Simulation summary

Compound & Symmetry & Case & experiment & Functional & Remark & Result \\
\hline
Ca2TiMnO6 & Fm-3m & - & - & GGA-PBE & not the ground state & calculated band gap 1.05 eV \\
Fe₃Al₄Sn₆ & P6₃/mmc & - & - & GGA-PBE & - & lattice constant a 8.186 Å; lattice constant c 8.410 Å \\
CoNi2Cu3Sn2 & Pm & +1.5% uniaxial strain along [100] & - & LDA & - & volume 12.7 Å³/atom \\
Ba2F2ClI & P4mm & - & - & GGA-PBEsol & - & static permittivity 9.1 \\
AgAl₃ & P4/mmm & (001)-plane biaxial strain: -1% & - & EAM (force field) & - & lowest optical phonon at the zone centre (negative if imaginary) 95.87 cm⁻¹ \\
InAlAsBi & P3m1 & - & - & PET-MAD-S 1.6 (machine-learned potential) & - & elastic constant C44 17.84 GPa; Poisson's ratio (Hill average) 0.296; longitudinal speed of sound in a polycrystal 3.723 km/s; transverse speed of sound in a polycrystal 2.002 km/s; elastic Debye temperature 213.6 K \\
Zn2Sc3AlO8 & R-3m & +1% biaxial strain in the (0001) plane & - & rigid-ion Morse (force field) & - & volume 11.4 Å³/atom \\
Zn₅S₃Se₂ & R3m & under +4.5% shear between [0001] and [1-100] & - & optB88-vdW & - & mean electron mass 0.14 m_e \\
titania-II & - & - & density = 4.329 g/cm³ (TiO2 II (α-PbO2 type)), a = 4.531, b = 5.501, c = 4.906 Å (powder, on the paper's own axes) & GGA-PBEsol & - & density 4.348 g/cm³; mean distance to the nearest neighbour 1.871 Å; lattice constant a 4.541 Å; lattice constant b 5.498 Å; lattice constant c 4.886 Å; mean distance from the Ti site to its 7 nearest neighbours 2.130 Å \\
HfSSe & - & two-dimensional crystal, +1% in-plane biaxial strain & - & WC & doubtful & ionization energy 5.72 eV \\
CaHfO₂F₂ & R3m & - & - & SevenNet-l3i5 (machine-learned potential) & - & elastic constant C44 73.54 GPa; Poisson's ratio (Hill average) 0.298; longitudinal speed of sound in a polycrystal 5.628 km/s; transverse speed of sound in a polycrystal 3.021 km/s; elastic Debye temperature 432.9 K \\
Au₂BiScO₄ & P-3m1 & in the Au₂BiGaO₄ lattice & - & HSE & - & calculated band gap 1.75 eV \\
Al₂PAs & Pm & - & - & PET-OMat-S+D3(BJ) (machine-learned potential) & - & energy of formation -0.49 eV/atom \\
Ta₃Nb₂N₅ & Amm2 & - & - & PET-OMAD-S (machine-learned potential) & - & lowest optical phonon at the zone centre (negative if imaginary) 87.12 cm⁻¹ \\
CdZnSn₂O₆ & R3 & - & - & WC & - & mean electron mass 0.17 m_e \\
Laves phase KBi₂ & - & - & - & PET-OMAD-S (machine-learned potential) & - & energy of formation -0.33 eV/atom \\
orthorhombic MgSiN2 & Pna21 & +1% uniaxial strain along [100] & - & GGA-PBE & - & energy relative to the unstrained cell 0.791 meV/atom; uniaxial stress, positive in tension 2.439 GPa \\
indium (In) & Im-3m & - & - & LDA & - & density of states within about 0.2 eV of the Fermi level 0.455 states/eV per atom; mean Fermi velocity 15.23 10⁵ m/s \\
Ba₂ZrSnO₆ & P4/mmm & (001)-plane biaxial strain: -2.4% & - & rigid-ion Morse (force field) & - & energy relative to the unstrained cell 20.65 meV/atom; mean in-plane stress, positive in tension -10.10 GPa \\
Ni₃Hg₂Ga & P4/mmm & - & - & GGA-PBE & - & volume 14.7 Å³/atom \\
MgLa₆Al & P4/mmm & - & - & GGA-PBEsol & - & energy of formation -0.11 eV/atom \\
spinel tricobalt tetraoxide & - & (111)-plane biaxial strain: +0.8% & - & GGA-PBEsol & - & calculated band gap 0.19 eV \\
tungsten diboride (WB₂) & R-3m & - & - & SevenNet-0 (machine-learned potential) & - & energy of formation -0.43 eV/atom \\
HfV₃Nb₂N₆ & P3m1 & - & - & r2SCAN+SOC & - & density of states within about 0.4 eV of the Fermi level 0.621 states/eV per atom \\